When cubic Mg2Ge is calculated with r²SCANh, the computed band gap Eg is 0.76 eV. When it is measured, the band gap is 0.57 eV (CaF2 type, indirect, optical).

We ran revPBE+D3 on monoclinic Ag7PbP3S12 (P21/c, #14) and found that its computed band gap Eg is 1.66 eV. As measured, Ag7PbP3S12 (monoclinic) has a band gap of 2.09 eV.

We ran HSE06 on hashemite (BaCrO4) and found that its computed band gap Eg is 4.55 eV. When it is measured, the band gap is 2.63 eV (powder, UV-visible diffuse reflectance).

When orthorhombic perovskite SmFeO3 is calculated with revPBE+D3 (remark: 4f levels left out), the computed band gap Eg is 0.67 eV. As measured, SmFeO3 (Pnma) has an optical gap of 2.06 eV.

When InF3 (R-3c) (on the r2SCAN structure) is calculated with G0W0 from PBE, the computed band gap Eg is 8.02 eV. Experimentally, InF3 (R-3c) has a band gap of 8.2 eV.

When orthorhombic Cs2Ba3(P2O7)2 (P212121, #19) (r²SCAN-relaxed geometry) is calculated with PBE0, the computed band gap Eg is 7.35 eV.

When triclinic NbBr5 (P-1, #2) is calculated with revPBE (remark: it relaxed far from the starting structure), the computed band gap Eg is 1.71 eV. In experiments on NbBr5 (phase not stated), the band gap is 2.0 eV.

We ran HSE06, corrected for spin-orbit coupling on tetragonal CdMoTeO6 (P-421m, #113) and found that its computed band gap Eg is 4.50 eV. As measured, CdMoTeO6 (P-421m) has a band gap of 3.59 eV (tetragonal).

We ran HSE06 on monoclinic Pb7Bi4Se13 (C2/m, #12) and found that its computed band gap Eg is 1.04 eV. In experiments on Pb7Bi4Se13 (C2/m), the band gap is 0.23 eV (diffuse reflectance).

We ran B3LYP on NaSb (P21/c) and found that its computed band gap Eg is 1.29 eV. In the lab, it shows a band gap of 0.8 eV (monoclinic, approximate).

When rock-salt KF (r²SCAN-relaxed geometry) is calculated with G0W0 from r²SCAN, the computed band gap Eg is 10.66 eV. Experimentally, it has a band gap of 11.0 eV (NaCl structure, approximate value).

When monoclinic NaBa2Cu3S5 (C2/m, #12) is calculated with r²SCAN, the computed band gap Eg is 0.62 eV.

We ran G0W0 from r²SCAN, plus r²SCAN's shift by spin-orbit coupling on tetragonal RbSn2Br5 (I4/mcm, #140) (geometry optimized at the r²SCAN+rVV10 level) and found that its computed band gap Eg is 3.87 eV. Experiment gives it a band gap of 3.08 eV (powder, diffuse reflectance).

When rock-salt SrO (Fm-3m) is calculated with B3LYP, the computed band gap Eg is 5.22 eV. As measured, it has a band gap of 5.7 eV.

We ran r²SCAN+rVV10 on LiV3O8 (P21/m) and found that its computed band gap Eg is 1.90 eV.

When tetragonal KAg2SbS4 (I-42m, #121) (geometry optimized at the r²SCAN+rVV10 level) is calculated with LC-ωPBE, the computed band gap Eg is 6.16 eV.

When K2PdSe10 (Pbam) (on the r2SCAN+rVV10 structure) is calculated with B3LYP (remark: it relaxed far from the starting structure), the computed band gap Eg is 1.99 eV.

When scheelite-type PbWO4 (I41/a) (on the r2SCAN structure) is calculated with B3LYP, the computed band gap Eg is 4.83 eV. As measured, it has a band gap of 3.9 eV (scheelite).

When Hg3AsS4Cl (P63mc) (on the r2SCAN structure) is calculated with G0W0 from r²SCAN, the computed band gap Eg is 2.68 eV. In the lab, it shows an optical gap of 2.41 eV (taken as an indirect gap, at room temperature, from a Tauc plot of absorption, on a single crystal).

We ran HSE06+D3 on Mn2Al3Si3O11(OH)3 (P21/m) (remark: D3 may have made this false) and found that its computed band gap Eg is 5.21 eV.

We ran PBE0 on half-Heusler TiNiSn and found that its computed band gap Eg is 1.26 eV.

We ran DD-RSH-CAM on spinel Er2CdS4 (r²SCAN-relaxed geometry) (remark: 4f levels left out) and found that its computed band gap Eg is 2.66 eV. When it is measured, the band gap is 1.8 eV (spinel).

When monoclinic LaSbS2Br2 (P21/c, #14) (geometry optimized at the r²SCAN+rVV10 level) is calculated with PBE0, the computed band gap Eg is 3.68 eV.

When α-K2Hg3Sn2S8 (geometry optimized at the r²SCAN+rVV10 level) is calculated with G0W0 from r²SCAN, the computed band gap Eg is 2.51 eV. In the lab, it shows an optical gap of 2.4 eV (at an unstated temperature).